First-principles data

GFN1-xTB (tight binding) gives WMo3S2Se6 in Cm (remark: doubtful: it relaxed to a cell whose proportions differ from the given one's by over 8%) a computed smallest direct gap of 1.277 eV.
PET-OMAD-S+D3(BJ) (machine-learned potential) gives YSc4N5 in Immm (+1.6% biaxial strain in the (001) plane, other dimensions held) an energy relative to the unstrained cell of 9.151 meV/atom and a mean in-plane stress, positive in tension of 7.618 GPa.
PBE0@PBE predicts that monoclinic Y2O3 has a computed band gap of 6.5 eV. In the lab, Y2O3 (bixbyite, Ia-3) shows a band gap of 5.5 eV.
PBE gives Pb3SnO in Pm-3m (on the lattice of Ca3SnO) a bulk modulus of 100 GPa.
LAK predicts that Sn2GeSi2 in R3m has a density of states within about 0.2 eV of the Fermi level of 0.015 states/eV per atom.
PET-OMat-S (machine-learned potential) gives Pb2SnSe3 in I4/mmm (at 2 GPa) a volume of 28 Å³ per atom.
r2SCAN predicts that a sheet of MnFeI4 (remark: not the ground state) has a density of states at the Fermi level of 0.893 states/eV per atom, a spin polarisation near the Fermi level of -100 % and a largest spin moment on one atom of 4.494 μB.
WC gives a two-dimensional structure of MgAl2Se4 an ionization potential of 4.9 eV.
PBEsol predicts that LiAgGa2Si2 in P-3m1 has a computed band gap of 0.0 eV.
optB88-vdW gives GeSe in Pnma (on the lattice of GeS) a hole mass (harmonic mean over directions) of 0.265 m_e.
rigid-ion Morse (force field) gives TiSiO4 in Cmmm (-3% biaxial strain in the (001) plane) a lowest optical phonon at the zone centre (negative if imaginary) of -123.8 cm⁻¹.
SevenNet-l3i5 (machine-learned potential) gives AlGaO3 in R32 a volume of 9 Å³ per atom.
optB88-vdW gives GeSiO4 in Cmmm (+1% uniaxial strain along [010]) a lowest optical phonon at the zone centre (negative if imaginary) of 188.9 cm⁻¹.
r2SCAN predicts that CaH2GeO4 in I-42d has a lattice constant a of 7.090 Å, a lattice constant c of 6.506 Å, a density of 3.630 g/cm³ and a mean distance to the nearest neighbour of 1.430 Å.
PBE+D3 predicts that LiSbTe2 in R-3m has a computed smallest direct gap of 0.733 eV.
PBE predicts that Ba2ZrFeO6 in Fm-3m (at 6 GPa) (remark: doubtful) has a density of states within about 0.2 eV of the Fermi level of 0.381 states/eV per atom, a spin polarisation near the Fermi level of -99.95 % and a largest spin moment on one atom of 1.659 μB.
PBE predicts that AlB2-type CrB2 (at 8 GPa) has a density of states within about 0.2 eV of the Fermi level of 0.739 states/eV per atom, a mean Fermi velocity of 2.895 10⁵ m/s, a spin polarisation near the Fermi level of 46.22 %, a largest spin moment on one atom of 0.866 μB, a Drude plasma energy (mean over directions) of 5.524 eV and a Drude plasma energy (in the basal plane) of 5.131 eV. In the lab, CrB2 (hexagonal C32 (AlB2-type), P6/mmm) at ambient pressure shows an ordered moment of 0.5 μB (single crystal, for Cr, neutron scattering).
MEAM (force field) predicts that beta-Zr in Im-3m has an energy relative to the hcp structure of 18.93 meV/atom.
PBEsol gives Pb2TiTaO6 in P4/mmm (+0.5% uniaxial strain along [100]) a density of states within about 0.2 eV of the Fermi level of 0.293 states/eV per atom, a spin polarisation near the Fermi level of 16.24 %, an energy relative to the unstrained cell of 0.230 meV/atom and a uniaxial stress, positive in tension of 1.456 GPa.
PET-OMat-S+D3(BJ) (machine-learned potential) predicts that Na2PdC2 in P-3m1 has a volume of 18 Å³ per atom.
HSE06@PBE predicts that MgZnO2 in P-6m2 (-0.8% uniaxial strain along [0001]) has a computed smallest direct gap of 3.871 eV. As measured, MgZnO2 (alloy, P63mc) has a band gap of 4.5 eV (film).
HSE06@PBE predicts that LaLuAl2O6 in P-3m1 (+2.25% biaxial strain in the (11-20) plane) has a computed smallest direct gap of 5.387 eV.
r2SCAN gives Hf2Rh in I4/mcm (+1% biaxial strain in the (100) plane) a lattice constant c of 5.720 Å, a density of 13.09 g/cm³, a mean distance to the nearest neighbour of 2.753 Å, a shortest distance from Rh to its first shell of neighbours of 2.753 Å, a longest distance from Rh to its first shell of neighbours of 2.860 Å and a strain normal to the (100) plane of -1.419 %.
PBE predicts that cubic perovskite SrNbO3 in Pm-3m (-1.5% uniaxial strain along [110]) has a lowest optical phonon at the zone centre (negative if imaginary) of 77.19 cm⁻¹.
PBE predicts that W2Ni in I4/mmm (on the lattice of W2Mo) has a density of states within about 0.2 eV of the Fermi level of 1.413 states/eV per atom and a mean Fermi velocity of 2.210 10⁵ m/s.
PBE predicts that B20 CoSi in P2_13 has a lowest optical phonon at the zone centre (negative if imaginary) of 185.3 cm⁻¹.
PBEsol gives BiSbO4 in P-4m2 (at 10 GPa) a volume of 12 Å³ per atom. Experimentally, BiSbO4 (C2/c) at ambient pressure has a volume of 12.86 Å³/atom (293 K, diffraction).
PBE predicts that IrCo5 in Amm2 has a longest distance from Ir to its first shell of neighbours of 2.591 Å.
PET-OMAD-S (machine-learned potential) gives hcp Ag (+1% uniaxial strain along [0001], other dimensions held) an energy relative to the unstrained cell of 0.986 meV/atom and a uniaxial stress, positive in tension of 1.900 GPa.
PBE predicts that ScNbH2 in Pmmm (+3.6% biaxial strain in the (100) plane) has a lattice constant a of 3.015 Å, a lattice constant b of 3.201 Å, a lattice constant c of 5.093 Å, a density of 4.727 g/cm³, a mean distance to the nearest neighbour of 1.981 Å and a shortest distance from Sc to its first shell of neighbours of 2.065 Å.
optB88-vdW gives wurtzite CdS in P6_3mc a volume of 26 Å³ per atom. Measurements on it find a volume of 25.12 Å³/atom (diffraction).
LDA predicts that a two-dimensional structure of Sn3Se5S (+2% biaxial strain in its plane) has an electron affinity of 5.7 eV.